First-principles data

[OFR2] Hg2MnZnS2Se2 (space group P1): magnetization M = 0.00 Bohr magnetons per atom
[rev-vdW-DF2] InSCl (space group R3m): average volume per atom = 27.7 Å³/atom
[r2SCAN+D3(BJ)] Li2ZrGeN2O2 (space group Pmm2): max. Γ phonon freq. (computed cell) = 712.4 cm^-1
[DFT-PBEsol] YAu2AgGa2 (space group P-3m1): electronic density of states near the Fermi level (within about 0.2 eV) = 0.442 states/eV per atom, modulus of rigidity (Hill average) = 34.37 GPa, VRH-averaged elastic modulus E = 93.05 GPa, stiffness matrix element C11 = 187.0 GPa, stiffness matrix element C12 = 101.0 GPa, stiffness matrix element C13 = 80.36 GPa
[DFT-r2SCAN] Hg4Si3GeSe4 (space group Cm) (remark: doubtful: the gap is so narrow that the bands may be crossed or inverted): calculated electronic band gap = 0.14 eV
[CAM-B3LYP] LaFI2 (space group P63/mmc): calculated electronic band gap = 6.67 eV
[DFT-PBEsol] HgIn2Se2 (mercury indium selenide) (space group R-3m) (remark: doubtful: it relaxed to a cell whose proportions differ from the given one's by over 8%): CBM effective mass = 0.07 m_e
[SOGGA] ordered PbSe0.5Te0.5 (space group P4/nmm), biaxially strained by +1.6% in the (001) plane: calculated electronic band gap = 0.31 eV [measured: unstrained PbSe0.5Te0.5 (alloy, Fm-3m): band gap 0.3 eV (300 K, optical gap)]
[HSE12s] ordered Pd3In1.5Ga0.5Hf (space group Cmmm): average volume per atom = 17.3 Å³/atom
[DFT-HSE06] Pb3SSeTe (space group P3m1): calculated lowest direct band-gap energy E_dir = 0.859 eV
[DFT-r2SCAN] MgCd2S2Te (space group P3m1), biaxially strained by +3% in the (0001) plane (remark: without LO-TO splitting): maximum zone-center phonon frequency (no LO-TO splitting) = 295 cm^-1
[DFT-r2SCAN] RuPd2NiGe2 (ruthenium palladium nickel germanide) (space group P-4m2), +0.5% uniaxial strain parallel to [001]: lowest Γ-point phonon frequency excluding acoustic modes (imaginary reported as negative) = 73.04 cm^-1
[DFT-PBEsol] ordered Sc0.5In0.25Ga0.25N (space group R-3m): formation energy from the elements = -1.01 eV/atom
[DFT-r2SCAN] Ru2PtGa4 (space group I4/mmm): cell parameter a = 5.943 Å, unit-cell edge length c = 6.029 Å, crystallographic density Dx = 10.55 g/cm^3, average nearest-neighbor distance = 2.586 Å
[PET-OMAD-S (machine-learned potential)] CsCl-type InLa (space group Pm-3m): average volume per atom = 29.3 Å³/atom
[DFT-r2SCAN] BeCdZn2Te4 (beryllium cadmium zinc telluride) (space group Cm): CBM effective mass = 0.14 m_e
[vdW-DF3-opt2] HfNbF6 (space group Fm-3m) (remark: doubtful: a missing or small moment may come from starting with too little spin, or none): average volume per atom = 17.8 Å³/atom
[DFT-r2SCAN] TaV2Ge6 (space group C222): formation energy from the elements = -0.14 eV/atom
[DFT-HSE06] Rh-Pd-Zn compound Rh2PdZn3 (space group P4/mmm): electronic density of states near the Fermi level (within about 0.2 eV) = 0.280 states/eV per atom
[DFT-HSE06] K2S2O5 (space group P21/m), biaxially strained by -0.75% in the (001) plane: calculated electronic band gap = 4.89 eV
[HISS] TlHBr (space group Immm): calculated electronic band gap = 3.59 eV
[HSEsol] CrB-type tantalum monoboride, under biaxial strain of +1.6% in the (001) plane, other dimensions fixed (remark: without LO-TO splitting): maximum zone-center phonon frequency (no LO-TO splitting) = 618 cm^-1
[DFT-HSE06] Ca-Mg-In compound CaMg6In2 (space group P4/mmm): average volume per atom = 25.3 Å³/atom
[DFT (LDA)] Mg3Al3Sb3SO2 (space group Cm), using the Cd3Al3Sb3SO2 cell parameters: electronic density of states near the Fermi level (within about 0.4 eV) = 0.073 states/eV per atom